DFT results

| Compound | Symmetry | System | Method | Remark | Result | measured |
|---|---|---|---|---|---|---|
| MgZn3O4 | Cm | - | DFT (PBEsol) | - | volume 12 Å³ per atom | - |
| WSnTe2Se2 | P-1 | - | DFT (PBEsol) | - | volume 28 Å³ per atom | - |
| (110) C54-titanium disilicide surface | - | 8.2 Å thin film | r2SCAN+D3(BJ) | - | density of states within about 0.2 eV of the Fermi level 0.512 states/eV per atom | - |
| (111) L12 AuCu3 surface | - | 8.6 Å thin film | EAM (force field) | - | surface energy 1.3 J/m² | - |
| cobalt metal | - | film, in (111) orientation,, ~14 Å thick | DFT (PBE) | - | net magnetic moment 1.7 μB per atom | - |
| ordered Hf0.5Ti0.25Zr0.25O2 | P-42m | - | hybrid DFT (HSE06) | doubtful: it includes the strain energy of another functional's geometry | energy of mixing from Hf3ZrO8 and Ti3ZrO8 in the P-42m structure -34.63 meV/atom | - |
| Sb3GaSe2S2Te2 | Cm | - | r2SCAN+D3(BJ) | - | mean distance from Se to its 3 nearest neighbours 2.761 Å; mean distance from S to its 3 nearest neighbours 2.690 Å | - |
| (11-20) ordered Cd0.5Zn0.5Se surface | P3m1 | 8.2 Å thin film | DFT (r2SCAN) | - | mean distance to the nearest neighbour 2.460 Å; distance between the film's outermost nuclei 6.911 Å; shortest distance between two atoms 2.377 Å | - |
| (11-20) carborundum surface | R3m | 6.2 Å thin film | revPBE | - | calculated band gap 0.0 eV | bulk SiC (2H, P63mc): band gap 3.3 eV (298 K, indirect, approximate) |
| MoCu2Rh | P-6m2 | - | DFT-LDA | - | density of states within about 0.4 eV of the Fermi level 0.837 states/eV per atom | - |
| GeBi2Te4 | R-3m | - | DFT (PBE) | - | calculated smallest direct gap 0.521 eV | band gap 0.18 eV |
| Au2AlGa3 | Pn-3m | - | DFT (PBE) | - | formation energy -0.3 eV per atom | - |
| (100) NbMo2 surface | Fmmm | 6.4 Å thin film | DFT (PBE) | doubtful: the cells may differ in a second way, such as a distortion that only some of them made, so their differences needn't come from the stated change | density of states within about 0.2 eV of the Fermi level 1.416 states/eV per atom | - |
| GaAlO3 | R32 | point defect Va_Al^0, 40-atom supercell, elemental reference states | DFT-LDA | doubtful: it includes the strain energy of another functional's geometry | formation energy 12.8 eV | - |
| BO2N | Pmm2 | two-dimensional (2D) nanosheet, 3 monolayers | PBE+D3(BJ) | - | cleavage energy 0.3 J/m² | - |
| ordered W0.5Mo0.5Se2 | P-6m2 | point defect N_Se (next to 3 Mo), substituted fraction x = 1/16 | DFT (PBE) | doubtful: the moment doesn't fit the electron count, so bands are partly filled on this k-mesh | net spin moment of the cell 0.561 μB; largest spin moment on one atom 0.135 μB | - |
| PdTaNbS6 | Cm | sheet, 1 layer | DFT-LDA | - | formation energy -1.0 eV per atom | - |
| (100) YSc3In2N6 surface | C2/m | 4.9 Å thin film | DFT-LDA | - | work function 4.2 eV | - |
| zinc aluminate | Cmcm | - | SevenNet-0 (machine-learned potential) | - | volume 9 Å³ per atom | ZnAl2O4 (Fd-3m): volume 9.44 Å³/atom (diffraction) |
| ordered Ga0.75Al0.25N | Cm | - | DFT (r2SCAN) | - | lattice constant a 21.29 Å; lattice constant b 3.167 Å; lattice constant c 5.485 Å; density 5.429 g/cm³; mean distance to the nearest neighbour 1.921 Å; β of the conventional cell 104.9 ° | - |
| boron nitride | P-6m2 | two-dimensional (2D) nanosheet, 5 monolayers | SCAN | - | electron affinity 1.2 eV | BN (cubic, F-43m): electron affinity -0.3 eV |
| ordered Ge1.5Si1.5N4 | Imm2 | - | revTPSS | doubtful: it includes the strain energy of another functional's geometry | formation energy -0.5 eV per atom | - |
| (10-10) Pt2Al3 surface | P-3m1 | 14.6 Å thin film | DFT (PBE) | - | calculated band gap 0.0 eV | - |
| Na2Au2PbGe | Cm | point defect B_i^0, 24-atom supercell, elemental reference states | DFT (r2SCAN) | doubtful: it includes the strain energy of another functional's geometry | formation energy 1.8 eV | - |